Calculated properties

| crystal | space group | case | functional | theoretical energy gap [eV] | experiment |
|---|---|---|---|---|---|
| CaLa<sub>5</sub> | No. 123 | (110) surface plane, 5.1 Å film | DFT (PBEsol) | 0.00 | - |
| BaCuSr<sub>2</sub> | - | (11-20) surface slab, about 9 Å thick (on the ordered crystal's own axes), with Ca for the outermost Ba | HSE06 hybrid DFT | 0.00 | - |
| TaMo2 | P4/mmm | (110) surface, 6.7 Å film | HISS | 0.00 | - |
| Ca<sub>2</sub>IrLa | No. 62 | (100) surface plane, 11.3 Å film | HSE06 hybrid DFT | 0.00 | - |
| Ir<sub>2</sub>La<sub>3</sub>PtSn<sub>3</sub> | No. 189 | (10-10) surface plane, 6.5 Å film | DFT (PBEsol) | 0.00 | - |
| SSn | No. 36 | 2D sheet, 3 layers | DFT-LDA | 1.14 | SSn (orthorhombic monolayer, Pnma): optical gap 1.4 eV (monolayer, UV-visible absorption) |
| K2OsO2F4 | C2/m | - | HSE06 hybrid DFT | 3.22 | - |
| AuClFrI<sub>2</sub> | No. 139 | (100) surface plane, 12.2 Å film | HISS | 1.83 | - |
| Ge<sub>2</sub>Nb<sub>2</sub>Ta | No. 127 | - | HSEsol | 0.00 | - |
| As<sub>6</sub>MgSc<sub>3</sub>Zn<sub>5</sub> | No. 146 | - | HISS | 0.00 | - |
| Sc4PdNi2Zn | R-3m | (10-10) surface, 6.5 Å film | HSE06 hybrid DFT | 0.00 | - |
| GeSc<sub>2</sub> | No. 129 | (101) surface plane, 10.6 Å film | DFT-LDA | 0.00 | - |
| HLiNd<sub>2</sub>O<sub>3</sub> | No. 71 | (010) surface plane, 7.3 Å film | DFT (PBEsol) | 0.00 | - |
| BaF<sub>5</sub>Y | No. 71 | - | HSE06 hybrid DFT | 8.32 | - |
| Li<sub>2</sub>O | No. 225 | (110) surface plane, 8.1 Å film | HSE06 hybrid DFT | 4.71 | bulk Li2O (Fm-3m): band gap 8.0 eV (single crystal) |
| AlO<sub>3</sub>Sc perovskite | No. 62 | (100) surface plane, 7.8 Å film | DFT (PBEsol) | 3.30 | - |